DFT results

Task: estimate the HSE06, on the structure from r2SCAN+U result for triclinic cupric tungstate.
Answer: electronic contribution to the dielectric constant 4.87
When it is measured, the electronic permittivity is 4.5 (along c, fit to index dispersion from interference fringes).

Q: What does PBE0 give for zircon (ZrSiO4)?
A: The electronic contribution to the dielectric constant is 3.67, the lowest zone-centre optical mode frequency is 146 cm^-1 and the ω_max(Γ) with LO–TO splitting is 1111 cm^-1.
When ZrSiO4 (I41/amd) is measured, the electronic permittivity is 3.84 (zircon, at optical frequencies, approximate).

Q: What does r2SCAN0 give for hexagonal BaSi4O9 in P-6c2?
A: The electronic contribution to the dielectric constant is 2.62, the lowest zone-centre optical mode frequency is 80 cm^-1 and the ω_max(Γ) with LO–TO splitting is 1213 cm^-1.

Task: estimate the HSE06 result for orthorhombic Y2TiO5 in Pnma.
Answer: electronic contribution to the dielectric constant 3.86, lowest zone-centre optical mode frequency 88 cm^-1 and ω_max(Γ) with LO–TO splitting 905 cm^-1

Q: What does r2SCANh give for delafossite LuAgO2?
A: The electronic contribution to the dielectric constant is 4.51, the lowest zone-centre optical mode frequency is 76 cm^-1 and the ω_max(Γ) with LO–TO splitting is 650 cm^-1.

Q: What does r2SCAN0 give for YAlO3 in Pnma?
A: The electronic contribution to the dielectric constant is 3.56, the lowest zone-centre optical mode frequency is 134 cm^-1 and the ω_max(Γ) with LO–TO splitting is 794 cm^-1.
In the lab, YAlO3 (Pnma) shows an electronic permittivity of 3.625 (orthorhombic distorted perovskite (Pbnm), single crystal, along b, 300 K, spectroscopic ellipsometry).

Q: What does HSE06, on the structure from r2SCAN+U give for monoclinic lead cobalt tungstate in C2/m?
A: The electronic contribution to the dielectric constant is 6.00.

Task: estimate the r2SCANh result for monoclinic HoTiTaO6 in P2_1/c.
Answer: electronic contribution to the dielectric constant 4.55, lowest zone-centre optical mode frequency 68 cm^-1 and ω_max(Γ) with LO–TO splitting 878 cm^-1